First-principles data

According to PET-MAD-S 1.6 (machine-learned potential), Ba3SSe2 (space group P-3m1) has a mean atomic volume of 35.3 Å³/atom.
According to DFT-PBEsol, Au2BaCaP2 (space group P-3m1) has a C44 of 34.57 GPa, a Voigt-Reuss-Hill Poisson ratio ν_VRH of 0.267, a polycrystalline longitudinal elastic wave velocity v_l of 4.006 km s⁻¹, an isotropic aggregate V_S of 2.257 km s⁻¹ and a Debye temperature from elastic constants of 265.3 K.
According to PET-OMAD-S (machine-learned potential), CuAu-ordered copper aluminum disulfide has a mean atomic volume of 18.0 Å³/atom. In experiments on CuAlS2 (I-42d), the volume is 18.38 Å³/atom (diffraction).
According to PET-MAD-S 1.6 (machine-learned potential), ZrNb2W3 (space group P4/mmm) has a C44 of 46.63 GPa, a Voigt-Reuss-Hill Poisson ratio ν_VRH of 0.363, a polycrystalline longitudinal elastic wave velocity v_l of 4.181 km s⁻¹, an isotropic aggregate V_S of 1.936 km s⁻¹ and a Debye temperature from elastic constants of 249.6 K.